At the RS-DDH level, Ca1 I1 N1 Sr1 in P-3m1 shows a calculated energy gap of 3.26 eV.
According to DFT-PBEsol, Al2 As4 B1 In1 in P3m1 has a calculated energy gap of 0.00 eV.
At the B3PW91 level, Al1 Ga2 Sb3 in P63mc shows a calculated energy gap of 1.25 eV.
At the DFT-PBEsol level, LaFe2Ge2 in I4/mmm (+0.8% uniaxial strain along [100]) shows a calculated energy gap of 0.00 eV. In experiments on unstrained LaFe2Ge2 (I4/mmm), the band gap is 0 eV (a metal, no gap).
At the DFT (LDA) level, Sb2 Se5 Si2 Te1 in P1 shows a calculated energy gap of 0.45 eV.
At the optB86b-vdW level, Cu1 Ti1 in P21/m (at the lattice parameters of TiPt) shows a calculated energy gap of 0.00 eV.
According to DFT (LDA), Br1 Cl1 H2 O2 Pb1 Sr1 in Cm (uniaxial strain ∥ [100]: +3%) has a calculated energy gap of 3.04 eV.
At the WC level, Cu2 La1 Si2 in Fmmm shows a calculated energy gap of 0.00 eV. Experimentally, Cu2 La1 Si2 (ThCr2Si2 type, I4/mmm) has a band gap of 0 eV (a metal, no gap).
According to optPBE-vdW, gallium(III) telluride in I41md ((001) in-plane biaxial strain of -1.5%) has a calculated energy gap of 0.85 eV. In experiments on unstrained Ga2Te3 (sphalerite type, F-43m), the band gap is 1.1 eV.
According to DFT-HSE06, Ba2 I1 O5 in C2 has a calculated energy gap of 0.00 eV.
According to DFT-PBEsol, wolframite-type magnesium molybdate in P2/c (-3.6% biaxial strain in (001), no Poisson relaxation) has a calculated energy gap of 2.57 eV. In the lab, MgMoO4 (C2/m) shows an optical gap of 4.97 eV (the energy at which the edge's Urbach tails converge, from 100 to 500 K, by optical absorption, on a single crystal).
According to HSEsol+SOC, Au2 Ba1 In1 in R-3m has a calculated energy gap of 0.00 eV.
According to DFT-HSE06, Ge1 Ta1 V1 in P-62m has a calculated energy gap of 0.00 eV.
According to DFT-HSE06, Cl2 Cs2 I2 Mg1 in I4/mmm (ε = -2.25% along [100], all other strain components zero) has a calculated energy gap of 4.49 eV.
According to DFT-HSE06, Mg3Cd2ZnO6 in Amm2 has a calculated energy gap of 2.27 eV.
At the HSE03 level, Co1 Hf4 Ru1 in I422 shows a calculated energy gap of 0.00 eV.
At the GW (G0W0@r2SCAN) level, Pt1 S7 Sn3 Te1 in R3m shows a calculated energy gap of 1.14 eV.
At the M06-SX level, Ag1 Al3 Ir2 Zr3 in P-62m shows a calculated energy gap of 0.00 eV.
At the DFT-r2SCAN level, Ge1 O8 Zr3 in I-42m ((110) in-plane biaxial strain of -1%) shows a calculated energy gap of 4.50 eV.
At the HISS+SOC level, Pt5Au in Cmmm shows a calculated energy gap of 0.00 eV.
At the SCAN0 level, Al1 N3 Sc1 Y1 in P3m1 (ε = +1.6% along [1-100], all other strain components zero) shows a calculated energy gap of 2.34 eV.
At the OFR2 level, scandium(III) selenide in R-3c shows a calculated energy gap of 1.27 eV. Measurements on Sc2Se3 (Fddd) find a band gap of 2.13 eV.
At the DFT-HSE06 level, Ag1 S1 Sb1 in Pmn21 (at the lattice parameters of CuSbS) shows a calculated energy gap of 0.00 eV.
At the r2SCANh level, rhombohedral potassium niobate ((0001) in-plane biaxial strain of +2%) shows a calculated energy gap of 3.67 eV.